| Formula | Symmetry | Case | Functional | Remark | Result | observed |
|---|---|---|---|---|---|---|
| BaSrNCl | R3m | - | r²SCAN+rVV10 | - | net magnetization 0.00 μB/atom | - |
| Zr₇TiO₁₆ | P1, triclinic | - | r2SCAN | - | net magnetization 0.00 μB/atom | - |
| SmSCl | Pmmn, orthorhombic | - | r²SCAN+rVV10 | without LO-TO splitting | ω_max(Γ) 305 cm^-1 | - |
| MgAl2Cl6 | R-3 | - | r²SCAN+rVV10 | - | calculated Eg (direct) 4.53 eV | - |
| DyCuOSe | P4/nmm, tetragonal | - | r2SCAN | - | density ρ 8.19 g/cm³; energy above the convex hull of competing phases 9 meV/atom | - |
| Zr₃C | P6₃/mmc, hexagonal | - | r2SCAN | - | phonon-limited resistivity at room temperature along the most conductive direction (r2SCAN) 34.36 μΩ·cm; ρ_max/ρ_min over crystal directions in r2SCAN 1.44; ρph(77 K) from Ziman's formula with r2SCAN 6.16 μΩ·cm; r2SCAN relative temperature coefficient of the electron-phonon resistivity, d(ln ρ)/dT, at room temperature 0.377 % per K; Drude relaxation time at room temperature (r2SCAN) 13.4 fs; r2SCAN plasma frequency 3.09 eV | - |
| PaNiSn | F-43m, cubic | - | r2SCAN | - | density ρ 10.35 g/cm³; energy above the convex hull of competing phases 21 meV/atom; atomization energy per atom 5.23 eV per atom; D(EF) 0.64 per eV per atom | - |
| Y2BeMoO7 | Cm | - | HSE06 | - | calculated Eg (direct) 3.76 eV | - |
| MgCoSi | P4/nmm, tetragonal | - | PBEsol | - | phonon-limited resistivity along the most conductive direction at room temperature 11.03 μΩ·cm; ratio of the largest to the smallest principal resistivity 1.17; Ziman resistivity ρe-ph at T = 77 K 1.38 μΩ·cm; phonon-limited temperature coefficient of resistivity α (300 K) 0.39 % per K; Drude relaxation time at room temperature 16.7 fs; ħω_p (PBEsol) 4.89 eV | - |
| MgZnO2 | P-6m2 | - | HSE06 | - | calculated Eg (direct) 3.81 eV; density ρ 4.52 g/cm³; energy above the convex hull of competing phases 56 meV/atom | MgZnO2 (alloy, P63mc): band gap 4.5 eV (film) |
| CsRbNb2O6 | R3m | - | r²SCAN, static, by perturbation theory | - | powder average of the second-order non-linear coefficient d at zero frequency 13.42 pm/V; maximum static SHG coefficient for parallel polarizations 17.21 pm/V | - |
| (NO₂)H₃F₄ | R3, rhombohedral | - | rev-vdW-DF2 | - | formation energy from the elements -1.15 eV per atom | - |
| Ba₃WO₆ | R-3, rhombohedral | - | r2SCAN | - | net magnetization 0.00 μB/atom | - |
| SrCu₂GeS₄ | I222, orthorhombic | - | r2SCAN | - | me* 0.45 m_e | - |
| PNCl2 | Ibca | - | r²SCAN+D4 | - | density ρ 2.12 g/cm³ | PNCl2 (cyclic tetramer): density 2.18 g/cm³ |
| LuSCl | Pbcn, orthorhombic | temperature: 300 | r²SCAN+D4 | - | r2SCAN-BTE phonon thermal conductivity at room temperature, maximised over all directions 8.01 W/(m K); directionally averaged lattice thermal conductivity κl at room temperature for a monoisotopic composition (Peierls–Boltzmann equation, r2SCAN) 5.32 W/(m K); 4-phonon to total scattering rate ratio for heat-carrying modes (phonon BTE, r2SCAN, 300 K) 14 %; MFP below which phonons contribute 50% of κ_lat at room temperature (r²SCAN, BTE) 64.6 nm | - |
| ScCuSi | P-62m, hexagonal | - | r²SCAN, from the optical spectrum | - | intraband plasma frequency 2.18 eV | - |
| Sr2CaCl6 | P-62m | - | the Wannier-Mott model (on r²SCAN's masses and permittivity) | - | Eb (Wannier-Mott) 0.535 eV; exciton Bohr radius (Wannier-Mott model) 4.2 Å | - |
| Sr₃GeO | Pnma, orthorhombic | - | r2SCAN | - | net magnetization 0.00 μB/atom | - |
| Lu₂Ir₂Al | Immm, orthorhombic | - | r²SCAN+rVV10 | - | density ρ 13.35 g/cm³; energy above the convex hull of competing phases -4 meV/atom; atomization energy per atom 6.65 eV per atom; D(EF) 0.38 per eV per atom | - |
| GeSi₅P₄ | C2/m, monoclinic | - | r2SCAN | - | formation energy from the elements -0.10 eV per atom | - |
| Ag₃O₂ | R-3m, rhombohedral | - | r2SCAN | - | volume 16.5 Å³ per atom | - |
| RbZnAlP₂ | P6₃mc, hexagonal | temperature: 300 | Boltzmann equation in PET-MAD, on a structure that the potential relaxed and DFT didn't | - | mean phonon thermal conductivity κph at room temperature from the Peierls-Boltzmann equation with a learned interatomic potential 5.38 W/(m K); highest principal lattice thermal conductivity at room temperature from the Peierls–Boltzmann equation with a machine-learned force field 7.08 W/(m K); Boltzmann-transport lattice thermal conductivity κl along the poorest-conducting direction at room temperature from a machine-learned force field 1.99 W/(m K); max/min LTC anisotropy at room temperature (MLIP-BTE) 3.56; mean phonon thermal conductivity κph at room temperature for isotopically pure material (Boltzmann transport, machine-learned force field) 5.47 W/(m K); MLIP-predicted mean relative line width of the phonon modes at room temperature from the Peierls-Boltzmann equation 1.7 % | - |
| Ca₂La₃Ge₃ | P6₃/mcm, hexagonal | - | r2SCAN | - | maximum local magnetic moment 0.08 μB; absolute DOS spin polarization at EF 49 % | - |
| Cs2CdCl2F2 | I4/mmm | - | r²SCAN+rVV10 | - | density ρ 4.51 g/cm³; energy above the convex hull of competing phases 14 meV/atom; atomization energy per atom 3.46 eV per atom | - |
| CaBiBr₂ | R-3m, rhombohedral | - | rev-vdW-DF2 | - | density ρ 4.89 g/cm³; energy above the convex hull of competing phases 39 meV/atom | - |
| RbBiF₄ | Cmc2₁, orthorhombic | - | r2SCAN | - | smallest splitting between the lowest and next conduction bands near the conduction band minimum 0.00 eV; minimum VB1–VB2 splitting over states near the VBM 0.55 eV; max(⟨me*⟩, ⟨mh*⟩) 1.61 m_e; heavier-to-lighter carrier mean effective mass ratio 1.73 | - |
| KBF4 | Cmcm | - | r²SCAN+rVV10 | without LO-TO splitting | ω_max(Γ) 1091 cm^-1 | - |
| YPt₂Cd | Fm-3m, cubic | - | r2SCAN | - | solar absorption efficiency of a flat surface 27 %; Q_LSP (−ε′/ε″) at 633 nm 1.65; spectral reflectance at 633 nm 75 %; daylight transmittance at a film thickness of 10 nm 51 %; variation of reflectance R with polarisation at 633 nm 0 points; ratio of the second-largest to the largest principal plasma energy 1 | - |
| hexagonal perovskite BaLa₄Ti₄O₁₅ | - | - | r2SCAN | - | net magnetization 0.00 μB/atom | - |
| Li₄TaB₄ | P-3m1, trigonal | - | r2SCAN | - | volume 12.9 Å³ per atom | - |
| NiPd₂Be₃ | P4/mmm, tetragonal | - | r2SCAN | - | net magnetization 0.00 μB/atom | - |